Simulation summary

Formula; Space group; System; measured; Functional; Remark; Calculated bandgap [eV]
Ba2As; I4/mmm; +1.5% biaxial strain in the (100) plane; -; HSE03; -; 0.00
B2NP; P-4m2; -3% biaxial strain in the (110) plane; -; evGW0@r2SCAN; -; 2.03
Cs5K3S2Se2; Cm; -2.4% uniaxial strain along [100]; -; DFT-HSE06; -; 2.79
CoPb2I6; C2/m; -; -; DFT-HSE06; -; 2.29
MgZn2O3; I4/mmm; at 3 GPa; MgZn2O3 (alloy, P63mc): band gap = 3.99 eV (film, optical transmission); DFT-HSE06; -; 3.48
Hg2SnSiAs4; I-42m; -; -; TM; -; 0.00
Zn3SSeTe; Imm2; -; -; r2SCAN0; -; 3.07
TaCoGe; P63mc; -; -; DFT-PBEsol; -; 0.00
Sr2Au3Ga; Pmm2; -; -; HSE12s+SOC; -; 0.00
cobalt(II) oxide; Cmc21; -; -; DFT-HSE06; doubtful: it relaxed to a cell whose proportions differ from the given one's by over 8%; 2.15
SrMg2CuGa; I4mm; on the lattice of SrMg2AuGa; -; DFT-PBEsol; -; 0.00
CsNa2Au3Bi2; R-3m; -; -; DFT-HSE06; -; 0.53
Sr2IrCu; R3m; -; -; DFT-HSE06; -; 0.00
AgFeSe2; I-42d; on the lattice of AgFeS2; unstrained AgFeSe2 (chalcopyrite, I-42d): band gap = 0.23 eV; DFT-PBEsol; -; 0.00
Ti4Co3Cu; Pmmm; +4.5% shear strain between [100] and [010]; -; r2SCAN+rVV10; doubtful; 0.00
half-Heusler lithium zinc phosphide; -; -2% biaxial strain in the (111) plane; unstrained LiZnP (F-43m): band gap = 2.12 eV (95 K); PBEsol+D3; -; 1.01
ZrTiO2; P321; -; -; DFT-r2SCAN; -; 0.00
InPS3Se; P1; -1.5% uniaxial strain along [001]; -; DFT-PBEsol; -; 1.91
Ga2AlNP2; I-4m2; -3.6% biaxial strain in the (001) plane, other dimensions held; -; DFT (LDA); -; 0.58
Pt4Zn; I4/m; -; -; MS-PBEl; -; 0.00
K2NaBi; F-43m; on the lattice of K2NaSb; -; DFT-HSE06; -; 0.70
PtNO2F6; Cmmm; at 2 GPa; -; HSE06+D3(BJ); doubtful; 1.40
LuMnNiGe2; I-4m2; -; -; DFT-HSE06; -; 0.00
YP5; P21/m; +0.8% uniaxial strain along [010]; -; DFT-HSE06; -; 0.70
Y2ScInN4; I4/mmm; at 3 GPa; -; DD-RSH-CAM; -; 1.53
ScAlN2; P4/mmm; -; -; DFT-r2SCAN; -; 1.14
LuMn2O6; P-31m; -; -; DFT-HSE06; -; 0.00
CrIrTe; Cmcm; +1.2% shear strain between [010] and [001]; -; HSE06+D3(BJ); -; 0.00
BSbO4; F-43m; -; -; HISS+SOC; -; 5.44
TiNbW2N4; Pmm2; -; -; DFT-HSE06; -; 0.00
FePTe; P21/c; on the lattice of FeAsTe; -; DFT-HSE06; -; 1.92
HfZr3Se6Te2; P3m1; +1.5% biaxial strain in the (0001) plane, other dimensions held; -; rev-vdW-DF2; -; 0.00